Relaxed structures from a DFT study of Rh on Sn's site in SnO2 (P42/mnm)

They can include metastable forms and reference structures, such as a clean host or a free molecule. Learned potentials proposed many of the starting structures, and made any amorphous part.

A periodic cell (O96RhSn47, charge +2, atomic moments summing to 1 μB), relaxed in r2SCAN:
144
Lattice="-9.5187 -9.5187 0 9.5187 -9.5187 0 0 -9.5187 9.6027" pbc="T T T"
O -1.452 -15.734 0
Sn -0.003 -14.273 0
O -3.305 -12.822 0
O 1.457 -12.827 0
O -6.214 -10.972 0
O -1.454 -10.974 0
O 3.31 -10.977 0
Sn -4.754 -9.521 -0.001
Sn 0 -9.519 0
Sn 4.754 -9.516 0.001
O -8.133 -8.132 0
O -3.31 -8.06 0
O 1.454 -8.063 0
O 6.214 -8.065 0
O -6.244 -6.246 0
O -1.457 -6.21 0
O 3.305 -6.215 0
Sn -4.76 -4.759 0
Sn 0.002 -4.765 0
Sn 4.759 -4.759 0
O -3.274 -3.273 0
O 1.452 -3.303 0
O -1.386 -1.386 0
Rh 0 0 0
O -0.892 -18.148 1.53
O -8.628 -10.409 1.529
Sn -2.38 -16.657 1.589
Sn 2.371 -16.666 1.611
O -3.832 -15.204 1.599
O 0.919 -15.222 1.59
O -5.687 -13.352 1.6
O -0.924 -13.358 1.604
O 3.836 -13.357 1.593
Sn -7.139 -11.899 1.589
Sn -2.38 -11.899 1.599
Sn 2.379 -11.898 1.6
Sn 7.147 -11.89 1.612
O -3.838 -10.442 1.604
O 0.925 -10.443 1.603
O 5.705 -10.436 1.591
O -5.704 -8.601 1.591
O -0.926 -8.595 1.603
O 3.837 -8.596 1.604
Sn -2.379 -7.139 1.6
Sn 2.38 -7.139 1.6
O -3.836 -5.681 1.593
O 0.924 -5.68 1.604
O -0.919 -3.816 1.591
O -1.447 -20.487 3.197
Sn -0.001 -19.037 3.202
O -3.277 -17.603 3.187
O 1.448 -17.589 3.197
O -1.432 -15.763 3.187
O -6.213 -15.733 3.199
O 3.303 -15.736 3.2
Sn -4.76 -14.278 3.197
Sn 0.004 -14.283 3.2
Sn 4.76 -14.278 3.2
O -8.086 -12.793 3.187
O -3.306 -12.822 3.199
O 1.457 -12.827 3.201
O 6.216 -12.82 3.2
O -6.243 -10.952 3.187
O -1.454 -10.974 3.203
O 3.31 -10.978 3.201
Sn -4.765 -9.514 3.2
Sn 0 -9.519 3.205
Sn 4.765 -9.523 3.2
O -3.31 -8.06 3.201
O 1.454 -8.062 3.203
O -1.458 -6.21 3.201
Sn -0.004 -4.754 3.2
O 0.926 -19.962 4.794
O -0.926 -18.113 4.794
O 3.836 -18.111 4.805
Sn -2.379 -16.659 4.799
Sn 2.381 -16.656 4.803
O -8.591 -15.199 4.798
O -3.833 -15.202 4.798
O 0.928 -15.199 4.805
O 5.686 -15.204 4.805
O -5.686 -13.352 4.798
O -0.928 -13.357 4.798
O 3.832 -13.354 4.805
O 8.591 -13.357 4.805
Sn -7.141 -11.898 4.799
Sn -2.381 -11.9 4.8
Sn 2.379 -11.897 4.804
Sn 7.137 -11.899 4.803
O -3.837 -10.445 4.798
O 0.926 -10.443 4.809
O 5.683 -10.445 4.805
O -0.926 -8.594 4.809
O 3.836 -8.592 4.798
Sn -2.378 -7.14 4.804
Sn 2.381 -7.138 4.8
Sn 0.004 -23.802 6.403
O 1.457 -22.346 6.402
O -1.454 -20.494 6.4
O 3.309 -20.496 6.402
Sn -4.765 -19.033 6.402
Sn -0.001 -19.037 6.398
Sn 4.764 -19.042 6.403
O -3.31 -17.578 6.402
O 1.454 -17.582 6.4
O 6.243 -17.604 6.416
O 8.086 -15.763 6.416
O -6.216 -15.736 6.403
O -1.458 -15.729 6.402
O 3.306 -15.734 6.404
Sn -4.76 -14.278 6.402
Sn -0.005 -14.273 6.403
Sn 4.759 -14.278 6.405
O -3.303 -12.82 6.403
O 1.432 -12.793 6.416
O 6.213 -12.822 6.404
O -1.448 -10.967 6.406
O 3.276 -10.953 6.416
Sn 0.001 -9.519 6.401
O 1.447 -8.069 6.406
O 0.919 -24.74 8.012
O -0.925 -22.876 7.999
O 3.836 -22.875 8.01
Sn -2.38 -21.417 8.003
Sn 2.379 -21.417 8.003
O -3.837 -19.96 7.999
O 0.926 -19.961 8
O 5.704 -19.954 8.012
O -5.705 -18.12 8.012
O -0.926 -18.113 8
O 3.837 -18.114 7.999
Sn -7.147 -16.666 7.991
Sn -2.38 -16.658 8.003
Sn 2.379 -16.657 8.003
Sn 7.139 -16.657 8.014
O -3.836 -15.199 8.01
O 0.924 -15.198 7.999
O 5.687 -15.204 8.003
O 3.831 -13.352 8.003
O -0.919 -13.334 8.012
Sn -2.372 -11.89 7.991
Sn 2.38 -11.899 8.014
O 8.628 -18.147 8.073
O 0.892 -10.408 8.073

A periodic cell (O48RhSn23, charge +2, net moment 1 μB), relaxed in HSE06:
72
Lattice="9.5187 0 0 0 9.5187 0 0 0 9.6027" pbc="T T T"
O 8.644 0.875 1.486
O 0.876 8.644 1.486
O 3.814 0.911 1.589
Sn 2.391 2.391 1.626
Sn 7.119 2.4 1.585
O 0.912 3.814 1.589
O 5.672 3.848 1.592
O 3.849 5.67 1.592
O 8.608 5.705 1.589
Sn 2.402 7.118 1.585
Sn 7.129 7.128 1.626
O 5.706 8.608 1.589
Sn 0.001 0 3.208
Sn 4.761 0 3.199
O 1.446 1.447 3.185
O 6.25 1.438 3.179
O 3.302 3.301 3.208
O 8.082 3.27 3.179
Sn 0.001 4.759 3.199
Sn 4.76 4.759 3.21
O 1.439 6.248 3.178
O 6.219 6.218 3.208
O 3.272 8.08 3.178
O 8.073 8.073 3.185
O 3.843 0.928 4.8
O 8.601 0.918 4.8
Sn 2.376 2.375 4.8
Sn 7.142 2.377 4.8
O 0.929 3.843 4.8
O 5.689 3.831 4.8
O 3.832 5.688 4.8
O 8.592 5.676 4.8
Sn 2.378 7.142 4.799
Sn 7.145 7.144 4.8
O 0.919 8.601 4.799
O 5.677 8.591 4.8
Sn 0.001 0 6.392
Sn 4.76 0 6.4
O 1.447 1.445 6.415
O 6.249 1.438 6.421
O 3.302 3.301 6.392
O 8.081 3.27 6.421
Sn 0.001 4.76 6.4
Sn 4.76 4.759 6.39
O 1.439 6.249 6.421
O 6.218 6.218 6.392
O 3.271 8.081 6.421
O 8.074 8.072 6.415
O 3.815 0.911 8.01
Sn 2.392 2.39 7.974
Sn 7.119 2.401 8.015
O 0.912 3.814 8.01
O 5.671 3.848 8.008
O 3.849 5.671 8.007
O 8.608 5.705 8.01
Sn 2.401 7.118 8.014
Sn 7.129 7.128 7.974
O 5.706 8.607 8.01
O 8.645 0.875 8.114
O 0.876 8.644 8.114
Rh 0.001 0 9.601
Sn 4.76 0 9.601
O 1.355 1.354 9.601
O 6.219 1.458 9.601
O 3.264 3.263 9.601
O 8.061 3.301 9.601
Sn 0.001 4.759 9.601
Sn 4.76 4.759 9.601
O 1.459 6.218 9.601
O 6.256 6.255 9.601
O 3.301 8.06 9.601
O 8.165 8.165 9.601

A periodic cell (O48RhSn23, charge +1, net moment 2 μB), relaxed in HSE06:
72
Lattice="9.5187 0 0 0 9.5187 0 0 0 9.6027" pbc="T T T"
O 8.637 0.882 1.51
O 0.884 8.636 1.512
O 3.822 0.913 1.593
Sn 2.372 2.372 1.61
Sn 7.136 2.383 1.588
O 0.915 3.822 1.593
O 5.679 3.841 1.591
O 3.841 5.678 1.591
O 8.606 5.697 1.593
Sn 2.384 7.136 1.588
Sn 7.148 7.148 1.609
O 5.698 8.606 1.593
Sn 0.001 0 3.197
Sn 4.76 0 3.196
O 6.245 1.439 3.186
O 1.45 1.451 3.197
O 3.3 3.299 3.197
O 8.081 3.274 3.186
Sn 0.001 4.759 3.196
Sn 4.76 4.759 3.198
O 1.44 6.244 3.186
O 6.22 6.22 3.197
O 3.276 8.079 3.186
O 8.069 8.069 3.196
O 3.848 0.929 4.799
O 8.601 0.918 4.8
Sn 2.384 2.383 4.8
Sn 7.142 2.377 4.8
O 0.931 3.848 4.8
O 5.686 3.835 4.8
O 3.835 5.684 4.8
O 8.59 5.671 4.8
Sn 2.378 7.142 4.8
Sn 7.136 7.136 4.8
O 0.919 8.601 4.8
O 5.672 8.589 4.8
Sn 0.001 0.001 6.402
Sn 4.76 0 6.403
O 1.451 1.45 6.403
O 6.245 1.44 6.414
O 3.301 3.299 6.402
O 8.08 3.275 6.414
Sn 0.001 4.759 6.403
Sn 4.76 4.759 6.401
O 1.439 6.245 6.414
O 6.22 6.22 6.402
O 3.276 8.08 6.414
O 8.07 8.068 6.403
O 3.823 0.913 8.007
Sn 2.373 2.371 7.99
Sn 7.137 2.383 8.012
O 0.914 3.822 8.007
O 5.679 3.841 8.009
O 3.841 5.678 8.008
O 8.606 5.696 8.007
Sn 2.384 7.136 8.011
Sn 7.148 7.147 7.99
O 5.698 8.606 8.007
O 8.637 0.882 8.088
O 0.883 8.637 8.089
Rh 0.001 0 9.602
Sn 4.76 0 9.601
O 1.38 1.379 9.601
O 6.215 1.462 9.601
O 3.27 3.269 9.601
O 8.059 3.304 9.601
Sn 0.001 4.759 9.601
Sn 4.76 4.759 9.601
O 1.462 6.215 9.601
O 6.25 6.25 9.601
O 3.306 8.057 9.601
O 8.141 8.14 9.601

A periodic cell (O48RhSn23, net moment 1 μB), relaxed in HSE06:
72
Lattice="9.5187 0 0 0 9.5187 0 0 0 9.6027" pbc="T T T"
O 3.827 0.913 1.596
O 8.62 0.898 1.555
Sn 2.359 2.358 1.599
Sn 7.154 2.366 1.588
O 0.915 3.827 1.596
O 5.686 3.835 1.591
O 3.835 5.684 1.591
O 8.606 5.692 1.596
Sn 2.367 7.153 1.589
Sn 7.161 7.161 1.598
O 0.901 8.62 1.556
O 5.694 8.606 1.596
Sn 0.001 -0.001 3.184
Sn 4.76 0 3.196
O 6.23 1.45 3.193
O 1.458 1.459 3.207
O 3.301 3.299 3.191
O 8.071 3.289 3.193
Sn 0.001 4.759 3.196
Sn 4.76 4.759 3.191
O 1.45 6.23 3.193
O 6.22 6.22 3.191
O 3.291 8.069 3.193
O 8.062 8.06 3.207
O 3.849 0.928 4.799
O 8.6 0.918 4.8
Sn 2.388 2.387 4.8
Sn 7.143 2.376 4.8
O 0.93 3.849 4.8
O 5.683 3.838 4.8
O 3.838 5.681 4.8
O 8.59 5.67 4.799
Sn 2.377 7.143 4.8
Sn 7.133 7.132 4.8
O 0.92 8.6 4.8
O 5.672 8.591 4.8
Sn 0.001 0.001 6.416
Sn 4.76 0 6.404
O 6.23 1.45 6.406
O 1.459 1.458 6.392
O 3.301 3.299 6.409
O 8.071 3.289 6.406
Sn 0.001 4.759 6.404
Sn 4.76 4.759 6.409
O 1.45 6.23 6.406
O 6.22 6.22 6.409
O 3.291 8.069 6.406
O 8.063 8.06 6.392
O 3.827 0.913 8.004
O 8.619 0.899 8.043
Sn 2.359 2.358 8.001
Sn 7.154 2.366 8.011
O 0.915 3.827 8.004
O 5.685 3.835 8.008
O 3.835 5.684 8.008
O 8.606 5.692 8.004
Sn 2.367 7.153 8.011
Sn 7.161 7.161 8.001
O 0.9 8.62 8.045
O 5.694 8.606 8.004
Rh 0.001 0 9.601
Sn 4.76 0 9.601
O 1.396 1.396 9.601
O 6.207 1.464 9.601
O 3.277 3.275 9.601
O 8.056 3.312 9.601
Sn 0.001 4.759 9.601
Sn 4.76 4.759 9.601
O 1.464 6.207 9.601
O 6.244 6.244 9.601
O 3.314 8.055 9.601
O 8.124 8.122 9.601

A periodic cell (O48RhSn23, charge -1), relaxed in HSE06:
72
Lattice="9.5187 0 0 0 9.5187 0 0 0 9.6027" pbc="T T T"
Rh 0 0.001 -0.001
O 3.839 0.918 1.601
O 8.605 0.912 1.592
Sn 2.354 2.353 1.583
Sn 7.167 2.353 1.591
O 0.921 3.84 1.601
O 5.691 3.83 1.597
O 3.83 5.689 1.597
O 8.6 5.679 1.601
Sn 2.354 7.166 1.592
Sn 7.167 7.166 1.583
O 0.916 8.607 1.591
O 5.681 8.601 1.601
Sn 0.001 -0.001 3.172
Sn 4.76 0 3.196
O 1.464 1.466 3.211
O 6.218 1.457 3.202
O 3.301 3.299 3.188
O 8.064 3.3 3.202
Sn 0.001 4.759 3.196
Sn 4.76 4.759 3.188
O 1.456 6.219 3.202
O 6.22 6.22 3.188
O 3.302 8.062 3.202
O 8.056 8.053 3.211
O 3.848 0.927 4.799
O 8.601 0.917 4.8
Sn 2.389 2.388 4.8
Sn 7.146 2.374 4.8
O 0.929 3.848 4.8
O 5.682 3.839 4.8
O 3.839 5.68 4.8
O 8.592 5.671 4.8
Sn 2.375 7.145 4.8
Sn 7.132 7.131 4.8
O 0.919 8.602 4.8
O 5.673 8.592 4.8
Sn 0.001 0 6.427
Sn 4.76 0 6.403
O 1.465 1.465 6.389
O 6.219 1.456 6.398
O 3.301 3.299 6.411
O 8.064 3.3 6.398
Sn 0.001 4.759 6.403
Sn 4.76 4.759 6.412
O 1.456 6.219 6.398
O 6.219 6.22 6.411
O 3.303 8.062 6.397
O 8.056 8.053 6.389
O 3.839 0.918 7.998
O 8.605 0.912 8.008
Sn 2.355 2.354 8.016
Sn 7.167 2.353 8.008
O 0.921 3.84 7.998
O 5.691 3.83 8.003
O 3.83 5.689 8.003
O 8.6 5.678 7.998
Sn 2.354 7.166 8.008
Sn 7.166 7.165 8.016
O 0.915 8.608 8.009
O 5.681 8.601 7.999
Sn 4.76 0 9.601
O 1.445 1.448 9.601
O 6.201 1.468 9.601
O 3.299 3.297 9.601
O 8.054 3.317 9.601
Sn 0.001 4.76 9.601
Sn 4.76 4.759 9.601
O 1.467 6.202 9.601
O 6.221 6.222 9.601
O 3.319 8.051 9.601
O 8.076 8.07 9.6

A periodic cell (O48RhSn23, charge +3), relaxed in HSE06 with forces of up to 0.13 eV/Å left:
72
Lattice="9.5187 0 0 0 9.5187 0 0 0 9.6027" pbc="T T T"
O 8.654 0.875 1.461
O 0.877 8.652 1.469
O 3.806 0.913 1.578
Sn 2.404 2.409 1.628
Sn 7.108 2.421 1.578
O 0.915 3.815 1.579
O 5.669 3.86 1.585
O 3.856 5.673 1.582
O 8.616 5.723 1.578
Sn 2.414 7.114 1.579
Sn 7.12 7.124 1.628
O 5.714 8.614 1.579
Sn 0.01 0 3.209
Sn 4.762 0.003 3.192
O 1.445 1.448 3.166
O 6.256 1.44 3.167
O 3.304 3.309 3.207
O 8.089 3.272 3.167
Sn 0.007 4.766 3.192
Sn 4.761 4.768 3.206
O 6.22 6.225 3.207
O 1.444 6.254 3.17
O 3.275 8.085 3.17
O 8.081 8.083 3.167
O 3.845 0.931 4.792
O 8.604 0.925 4.79
Sn 2.379 2.379 4.793
Sn 7.144 2.385 4.793
O 0.932 3.845 4.794
O 5.693 3.836 4.789
O 3.836 5.693 4.797
O 8.597 5.684 4.792
Sn 2.385 7.144 4.793
Sn 7.15 7.149 4.793
O 0.925 8.604 4.795
O 5.684 8.597 4.794
Sn 0 0.01 6.376
Sn 4.767 0.007 6.394
O 1.448 1.445 6.419
O 6.254 1.444 6.415
O 3.309 3.303 6.378
O 8.085 3.274 6.415
Sn 0.003 4.762 6.394
Sn 4.769 4.76 6.379
O 6.225 6.22 6.378
O 1.441 6.256 6.419
O 3.273 8.088 6.419
O 8.084 8.081 6.419
O 3.815 0.914 8.006
Sn 2.409 2.404 7.957
Sn 7.115 2.414 8.007
O 0.913 3.806 8.007
O 5.673 3.856 8.003
O 3.86 5.668 8
O 8.614 5.714 8.006
Sn 2.421 7.107 8.007
Sn 7.125 7.12 7.957
O 5.723 8.616 8.007
O 8.653 0.876 8.116
O 0.875 8.654 8.125
Rh 0.005 0.005 9.594
Sn 4.765 0.005 9.594
O 1.325 1.325 9.594
O 6.227 1.461 9.596
O 3.259 3.259 9.594
O 8.068 3.301 9.596
Sn 0.005 4.764 9.594
Sn 4.765 4.764 9.594
O 1.461 6.227 9.592
O 6.27 6.269 9.594
O 3.302 8.067 9.592
O 8.203 8.203 9.594

A periodic cell (O48RhSn23, charge +3, net moment 2 μB), relaxed in HSE06 with forces of up to 0.16 eV/Å left:
72
Lattice="9.5187 0 0 0 9.5187 0 0 0 9.6027" pbc="T T T"
O 8.644 0.878 1.483
O 0.878 8.641 1.481
O 3.808 0.922 1.576
Sn 7.114 2.409 1.579
O 0.922 3.809 1.576
O 5.672 3.859 1.588
O 3.86 5.67 1.587
O 8.606 5.72 1.574
Sn 2.411 7.112 1.579
O 5.718 8.606 1.575
Sn 2.453 2.453 1.658
Sn 7.082 7.083 1.658
Sn 0.002 0.003 3.203
Sn 4.763 0.003 3.193
O 6.249 1.442 3.17
O 1.455 1.457 3.155
O 3.317 3.317 3.24
O 8.086 3.273 3.168
Sn 0.002 4.763 3.192
Sn 4.766 4.766 3.216
O 1.44 6.247 3.168
O 6.212 6.212 3.236
O 3.274 8.087 3.167
O 8.069 8.071 3.16
O 3.838 0.926 4.793
O 8.606 0.92 4.794
Sn 2.359 2.359 4.793
Sn 7.146 2.38 4.795
O 0.927 3.838 4.793
O 5.698 3.832 4.793
O 3.833 5.697 4.793
O 8.598 5.684 4.792
Sn 2.38 7.145 4.79
Sn 7.165 7.165 4.793
O 0.92 8.606 4.792
O 5.685 8.598 4.793
O 3.317 3.317 6.345
O 6.213 6.212 6.349
Sn 0.003 0.001 6.383
Sn 4.763 0.002 6.393
O 6.247 1.44 6.417
O 1.457 1.455 6.43
O 8.087 3.273 6.419
Sn 0.003 4.763 6.393
Sn 4.766 4.765 6.369
O 1.442 6.248 6.415
O 3.273 8.085 6.417
O 8.072 8.068 6.425
Sn 2.453 2.452 7.927
Sn 7.083 7.081 7.927
O 3.809 0.922 8.009
Sn 7.112 2.41 8.006
O 0.923 3.808 8.009
O 5.671 3.86 7.998
O 3.859 5.671 7.997
O 8.606 5.717 8.01
Sn 2.41 7.114 8.007
O 5.72 8.606 8.011
O 8.641 0.878 8.104
O 0.879 8.643 8.103
Rh 0.043 0.042 9.594
Sn 4.763 0.004 9.594
O 1.377 1.377 9.594
O 6.221 1.46 9.594
O 3.271 3.27 9.594
O 8.073 3.297 9.593
Sn 0.004 4.762 9.594
Sn 4.768 4.767 9.594
O 1.46 6.221 9.594
O 6.267 6.266 9.594
O 3.297 8.072 9.595
O 8.183 8.182 9.594

A periodic cell (O48RhSn23, charge +3, net moment 2 μB), relaxed in HSE06:
72
Lattice="9.5187 0 0 0 9.5187 0 0 0 9.6027" pbc="T T T"
O 6.218 1.459 0
O 8.061 3.301 0
O 8.64 0.879 1.489
O 0.878 8.643 1.489
O 3.811 0.908 1.59
Sn 2.391 2.39 1.625
Sn 7.117 2.403 1.586
O 0.911 3.812 1.59
O 5.671 3.849 1.594
O 3.847 5.672 1.591
O 8.611 5.708 1.59
Sn 2.399 7.121 1.585
Sn 7.13 7.129 1.624
O 5.709 8.61 1.59
O 1.447 1.447 3.186
O 6.248 1.438 3.18
O 3.302 3.302 3.209
O 8.082 3.271 3.18
Sn 0.002 4.76 3.197
Sn 4.758 4.762 3.208
O 1.44 6.246 3.18
O 6.218 6.218 3.209
O 3.274 8.079 3.18
O 8.073 8.073 3.186
Sn 0.004 9.516 3.207
Sn 4.759 9.517 3.197
O 3.842 0.926 4.799
O 8.6 0.919 4.798
Sn 2.375 2.374 4.8
Sn 7.143 2.377 4.801
O 0.927 3.842 4.8
O 5.689 3.831 4.798
O 3.832 5.688 4.802
O 8.593 5.677 4.799
Sn 2.377 7.142 4.798
Sn 7.146 7.145 4.8
O 0.92 8.6 4.801
O 5.678 8.593 4.8
Sn 4.761 0.001 6.402
Sn 9.517 0.003 6.392
O 1.448 1.446 6.413
O 6.247 1.44 6.419
O 3.303 3.301 6.39
O 8.08 3.272 6.419
Sn 0 4.758 6.402
Sn 4.763 4.757 6.392
O 1.438 6.247 6.419
O 6.219 6.217 6.391
O 3.272 8.081 6.419
O 8.074 8.071 6.413
O 3.812 0.909 8.01
Sn 2.391 2.39 7.975
Sn 7.122 2.397 8.014
O 0.91 3.811 8.01
O 5.673 3.846 8.008
O 3.85 5.67 8.006
O 8.61 5.707 8.01
Sn 2.404 7.116 8.014
Sn 7.13 7.13 7.975
O 5.709 8.611 8.009
O 8.643 0.876 8.111
O 0.88 8.64 8.111
Rh 0.001 0 9.601
Sn 4.76 0 9.601
O 1.354 1.354 9.601
O 3.264 3.263 9.601
Sn 0.001 4.759 9.601
Sn 4.76 4.759 9.601
O 1.459 6.218 9.6
O 6.256 6.256 9.601
O 3.303 8.06 9.6
O 8.166 8.165 9.601

A periodic cell (O48RhSn23, charge +2, net moment 3 μB), relaxed in HSE06 with forces of up to 0.12 eV/Å left:
72
Lattice="9.5187 0 0 0 9.5187 0 0 0 9.6027" pbc="T T T"
O 8.645 0.883 1.5
O 0.885 8.643 1.5
O 3.824 0.92 1.589
Sn 2.393 2.393 1.621
Sn 7.126 2.402 1.585
O 0.921 3.825 1.589
O 5.678 3.85 1.591
O 3.852 5.675 1.591
O 8.607 5.704 1.589
Sn 2.405 7.122 1.585
Sn 7.134 7.134 1.621
O 5.703 8.607 1.589
Sn 0.004 0.005 3.209
Sn 4.764 0.004 3.197
O 6.252 1.442 3.179
O 1.451 1.452 3.185
O 3.306 3.305 3.206
O 8.086 3.275 3.179
Sn 0.004 4.763 3.196
Sn 4.765 4.762 3.206
O 6.222 6.221 3.206
O 1.442 6.252 3.179
O 3.276 8.085 3.179
O 8.076 8.076 3.185
O 3.849 0.932 4.798
O 8.604 0.924 4.8
Sn 2.382 2.382 4.798
Sn 7.146 2.382 4.799
O 0.933 3.848 4.799
O 5.692 3.836 4.8
O 3.836 5.691 4.797
O 8.595 5.678 4.798
Sn 2.383 7.145 4.798
Sn 7.146 7.145 4.799
O 0.925 8.603 4.797
O 5.68 8.595 4.799
Sn 0.006 0.003 6.388
Sn 4.764 0.003 6.401
O 6.253 1.441 6.418
O 1.453 1.45 6.412
O 3.306 3.305 6.391
O 8.087 3.274 6.418
Sn 0.005 4.763 6.401
Sn 4.763 4.764 6.391
O 6.222 6.222 6.391
O 1.442 6.252 6.418
O 3.276 8.085 6.418
O 8.078 8.075 6.412
O 3.826 0.92 8.008
Sn 2.394 2.392 7.976
Sn 7.123 2.404 8.012
O 0.921 3.823 8.008
O 5.676 3.852 8.006
O 3.851 5.676 8.006
O 8.608 5.702 8.008
Sn 2.403 7.125 8.011
Sn 7.135 7.133 7.976
O 5.705 8.607 8.008
O 8.643 0.884 8.098
O 0.884 8.644 8.097
Rh 0.005 0.004 9.6
Sn 4.764 0.004 9.6
O 1.375 1.375 9.6
O 6.223 1.463 9.6
O 3.272 3.271 9.6
O 8.065 3.304 9.6
Sn 0.005 4.763 9.6
Sn 4.764 4.763 9.6
O 1.464 6.222 9.6
O 6.256 6.256 9.6
O 3.306 8.063 9.6
O 8.153 8.152 9.6

A periodic cell (O48RhSn23, charge +3), relaxed in DD-RSH-CAM with forces of up to 0.12 eV/Å left:
72
Lattice="9.5187 0 0 0 9.5187 0 0 0 9.6027" pbc="T T T"
O 8.664 0.864 1.445
O 0.868 8.66 1.457
O 3.81 0.913 1.579
Sn 2.406 2.409 1.632
Sn 7.1 2.429 1.577
O 0.914 3.816 1.579
O 5.664 3.865 1.585
O 3.86 5.668 1.581
O 8.616 5.719 1.579
Sn 2.421 7.108 1.58
Sn 7.12 7.123 1.632
O 5.713 8.615 1.579
Sn 4.764 0.004 3.191
O 1.444 1.448 3.165
O 6.257 1.447 3.166
O 3.302 3.305 3.208
O 8.082 3.271 3.166
Sn 0.006 4.765 3.191
Sn 4.76 4.769 3.207
O 6.224 6.227 3.208
O 1.448 6.254 3.168
O 3.275 8.081 3.168
O 8.081 8.085 3.165
Sn 0.013 9.516 3.213
O 3.843 0.926 4.792
O 8.606 0.922 4.788
Sn 2.381 2.38 4.793
Sn 7.144 2.385 4.795
O 0.927 3.843 4.793
O 5.69 3.839 4.788
O 3.839 5.69 4.797
O 8.603 5.686 4.792
Sn 2.385 7.143 4.791
Sn 7.149 7.148 4.793
O 0.923 8.606 4.798
O 5.686 8.602 4.794
Sn 4.765 0.006 6.394
Sn 9.517 0.012 6.373
O 1.448 1.444 6.42
O 6.254 1.447 6.417
O 3.306 3.301 6.377
O 8.082 3.275 6.417
Sn 0.004 4.763 6.394
Sn 4.77 4.759 6.378
O 6.227 6.223 6.377
O 1.447 6.257 6.42
O 3.272 8.081 6.42
O 8.085 8.08 6.42
O 3.816 0.913 8.006
Sn 2.409 2.405 7.953
Sn 7.109 2.42 8.006
O 0.913 3.81 8.007
O 5.669 3.86 8.005
O 3.866 5.663 8.001
O 8.616 5.713 8.006
Sn 2.429 7.1 8.008
Sn 7.123 7.12 7.953
O 5.719 8.616 8.007
O 8.661 0.868 8.128
O 0.865 8.664 8.142
Rh 0.004 0.006 9.595
Sn 4.765 0.005 9.594
O 1.312 1.311 9.594
O 6.227 1.469 9.595
O 3.251 3.25 9.594
O 8.06 3.302 9.595
Sn 0.005 4.764 9.594
Sn 4.765 4.764 9.594
O 1.469 6.226 9.593
O 6.278 6.278 9.594
O 3.302 8.06 9.593
O 8.217 8.217 9.594

A periodic cell (O48RhSn23, charge +3, net moment 2 μB), relaxed in DD-RSH-CAM:
72
Lattice="9.5187 0 0 0 9.5187 0 0 0 9.6027" pbc="T T T"
O 6.231 1.461 0.016
O 8.07 3.293 0.016
O 1.462 6.23 0.015
O 3.294 8.069 0.016
O 8.641 0.878 1.5
O 0.878 8.64 1.501
O 3.808 0.923 1.574
Sn 2.459 2.46 1.65
Sn 7.048 2.478 1.587
O 0.923 3.809 1.574
O 5.644 3.887 1.587
O 3.887 5.643 1.586
O 8.606 5.717 1.576
Sn 2.478 7.048 1.587
O 5.716 8.606 1.577
Sn 7.073 7.074 1.652
O 1.435 1.436 3.136
O 8.09 8.091 3.143
Sn 4.763 0.004 3.191
O 6.252 1.451 3.165
O 3.311 3.311 3.231
O 8.079 3.271 3.163
Sn 0.004 4.763 3.191
Sn 4.766 4.766 3.229
O 6.219 6.219 3.231
O 1.451 6.252 3.164
O 3.271 8.079 3.163
Sn 0.003 0.003 3.323
O 3.836 0.92 4.779
O 8.602 0.927 4.84
Sn 2.363 2.363 4.788
Sn 7.14 2.388 4.804
O 0.92 3.835 4.78
O 5.693 3.839 4.79
O 3.84 5.693 4.79
O 8.608 5.691 4.78
Sn 2.389 7.139 4.803
Sn 7.164 7.164 4.792
O 0.927 8.602 4.84
O 5.691 8.607 4.781
O 3.324 3.323 6.34
O 6.209 6.209 6.347
Sn 4.764 0.004 6.389
O 1.471 1.47 6.398
O 6.233 1.456 6.409
O 8.073 3.294 6.41
Sn 0.004 4.764 6.389
Sn 4.767 4.766 6.385
O 1.457 6.232 6.409
O 3.295 8.072 6.41
O 8.061 8.06 6.401
Sn 0.006 0.006 6.458
Sn 2.45 2.448 7.902
Sn 7.088 7.086 7.908
O 3.818 0.922 8.008
Sn 7.153 2.375 8.007
O 0.923 3.816 8.009
O 5.684 3.845 8
O 3.845 5.684 7.999
O 8.607 5.711 8.01
Sn 2.374 7.153 8.007
O 5.713 8.607 8.01
O 8.629 0.899 8.066
O 0.899 8.629 8.066
Rh 0.003 0.002 9.579
Sn 4.764 0.004 9.589
O 1.379 1.378 9.563
O 3.27 3.269 9.581
Sn 0.005 4.764 9.589
Sn 4.766 4.766 9.561
O 6.263 6.263 9.583
O 8.158 8.157 9.588
